Computed values

| Crystal | Space group | measured | Method | Result |
|---|---|---|---|---|
| chalcopyrite cadmium tin arsenide | - | - | the relaxation of a second structure type (r²SCAN+rVV10) | uncorrected DFT energy gap of the phase isostructural with α-NaFeO2 0.00 eV |
| trigonal YCuSeS | P3m1 | - | r²SCAN | mean atomic volume 21.8 Å3/atom |
| cubic zirconium mononitride | - | shear modulus = 153 GPa (rock salt, average shear modulus), Young's modulus = 392 GPa (polycrystal, sound velocity) | PBEsol | shear modulus 159 GPa; E 400 GPa |
| Sm2Ir2Al | Immm | - | PBEsol | Hubbard-I f-to-conduction-band excitation energy 5.0 eV |
| (111)-oriented cubic NaTl2ScF6 surface | Fm-3m | - | r²SCAN | surface energy per unit area 0.40 J m-2 |
| monoclinic Bi3SbS6 | P21/m | - | a photovoltaic cell's simulation (drift-diffusion, with HSE06's gap and AMSET on r²SCAN's bands) | optical-to-electrical conversion efficiency under 450 nm laser irradiation 23.7 %; FF (laser, λ = 450 nm) 80 %; Isc per watt of incident laser power at 450 nm 362 mA/W; Voc (450 nm laser) 0.82 V |
| Ta4NbRe3 | Pmmm | - | r²SCAN | density 17.25 g cm⁻³; decomposition energy ΔEd (compound minus competing phases) 24 meV/atom; atomisation energy per atom 8.01 eV atom⁻¹; density of states at the Fermi level 0.38 per eV per atom |
| Th2TiAl3 | R-3m | - | revTPSS | density 7.67 g cm⁻³; density of states at the Fermi level 0.90 per eV per atom |